Calculated properties

## ScInN2 (P4/mmm)
PBEsol results
lattice parameter a: 3.214 Å
unit-cell edge length c: 4.600 Å
ρ: 6.564 g/cc
⟨d_NN⟩: 2.272 Å
minimum first-shell distance around In: 2.272 Å
largest In–ligand distance in the first coordination shell: 2.300 Å

## HgCdTe2 (R-3m)
PBEsol results
electronic density of states near the Fermi level (within about 0.2 eV): 0.536 states/eV per atom
mean Fermi velocity ⟨v_F⟩: 6.580 10⁵ m/s

## BaBrI, 2D sheet
PBE+D3(BJ) results
remark: doubtful
electron affinity (EA): 2.69 eV

## TiPBr (P3m1), -0.5% biaxial strain in the (0001) plane
PBE+D3(BJ) results
remark: doubtful
one-third of the trace of the high-frequency dielectric tensor: 15.94
long-wavelength refractive index n_∞ averaged over polarisation directions: 3.993

## LaYAl2O6 (R32), +1.2% biaxial strain in the (0001) plane
PET-OMat-S (machine-learned potential) results
elastic strain energy: 4.162 meV per atom
average in-plane stress (tensile positive): 5.046 GPa

## HfZrN2 (Pmmn)
PET-MAD-S 1.6 (machine-learned potential) results
volume: 11.8 Å3/atom

## Ni2In3 (P-3m1), under an applied pressure of 16 GPa
PBE results
electronic density of states near the Fermi level (within about 0.2 eV): 0.295 states/eV per atom

## GaSbBr (P-3m1)
LDA results
computed VBM–CBM gap: 0.00 eV

## VWO4 (Cmmm), at 5 GPa
LDA results
computed VBM–CBM gap: 0.00 eV

## Mn3Fe3Ga2 (Amm2), +3% isotropic strain within the (010) plane
PBEsol results
volume: 11.8 Å3/atom

## LaPbAlZrO6 (F-43m)
PBE results
computed minimum direct energy gap: 3.164 eV

## Pb2ZrNbO6 (P4mm)
PBE results
remark: doubtful: it includes the strain energy of another functional's geometry
formation energy: -2.20 eV/atom

## AgNO3 (R3m)
PBE results
elastic constant C11: 57.60 GPa
elastic constant C12: 50.84 GPa
elastic constant C13: 5.69 GPa
elastic constant C33: 21.00 GPa
elastic constant C44: -0.26 GPa

## TiNb3Li4 (Im-3m), -3% biaxial strain in (111), no Poisson relaxation
LDA results
electronic density of states near the Fermi level (within about 0.2 eV): 0.515 states/eV per atom
elastic strain energy: 19.93 meV per atom
average in-plane stress (tensile positive): -7.489 GPa

## rock-salt PbSe (Fm-3m)
LDA results
volume: 27.5 Å3/atom
observed: volume = 28.45 Å³/atom (120 K, diffraction)

## wurtzite AlN (P63mc)
r2SCAN+D3(BJ) results
bulk modulus B_0: 216 GPa
observed: bulk modulus = 220 GPa (wurtzite)

## YNbO4 (P2_1), [001] axis strained uniaxially by +0.75%
PBEsol results
harmonic mean of the directional hole effective masses: 1.754 m0
elastic strain energy: 0.346 meV per atom
uniaxial stress σ (positive in tension): 1.264 GPa

## GaN
PBEsol results
volume: 11.4 Å3/atom
observed: volume = 11.52 Å³/atom (diffraction)

## thortveitite-type Mg2As2O7, -1% isotropic strain within the (001) plane
PBE0@PBE results
computed VBM–CBM gap: 5.73 eV

## rocksalt LiCl, +2.4% isotropic strain within the (110) plane
GW (G₀W₀@PBE) results
computed VBM–CBM gap: 8.88 eV
observed: unstrained LiCl (Fm-3m): band gap = 9.5 eV (approximate, exciton absorption not clearly separated, optical absorption)

## NbP (F-43m)
PBE results
volume: 21.7 Å3/atom

## SO2 (P4_32_12)
PET-OMAD-S (machine-learned potential) results
bulk modulus B_0: 4 GPa

## SrHfO3 (R3m)
PBE results
remark: doubtful
volume: 14.1 Å3/atom

## HfMgZn4 (Pmma), +1.5% isotropic strain within the (001) plane
PBE results
largest Hf–ligand distance in the first coordination shell: 3.217 Å
lattice strain Δd/d_0 of the (001) planes: -0.998 %